| crystal | symmetry | system | experiment | functional | remark | result |
|---|---|---|---|---|---|---|
| Sc3InAl2N6 | C2, #5 | - | - | DFT-PBEsol | - | volume 10 Å3/atom |
| gallium arsenide (GaAs) | - | -1.5% uniaxial strain along [111] | unstrained GaAs (F-43m): volume 22.59 Å³/atom (diffraction) | GFN1-xTB (tight binding) | - | volume 24 Å3/atom |
| Co5PdGe2Si | Amm2 | on the lattice of Pt5PdGe2Si | - | DFT-PBEsol | - | magnetic moment 0.6 μ_B/atom |
| molybdenum (Mo) | I4/mmm, #139 | - | Mo (Im-3m): volume 15.57 Å³/atom (diffraction) | DFT (LDA) | - | volume 15 Å3/atom |
| hexagonal potassium antimonide | - | - | - | DFT-PBE | without LO-TO splitting | maximum zone-center phonon frequency (no LO-TO splitting) 129 cm⁻¹ |
| Ge2SSe | - | sheet, +2% uniaxial strain in its plane, at right angles to a shortest lattice vector, other dimensions held | - | HSE06@PBE | - | CBM depth below vacuum 3.1 eV |
| HfZrTi2Si4 | Pmmm, #47 | - | - | DFT (LDA) | - | electronic DOS in a window of about ±0.2 eV centered on the Fermi energy 0.527 states/eV per atom |
| WMo | Pmm2, #25 | -2.4% uniaxial strain along [010] | - | PET-OMAD-S (machine-learned potential) | - | volume 15 Å3/atom |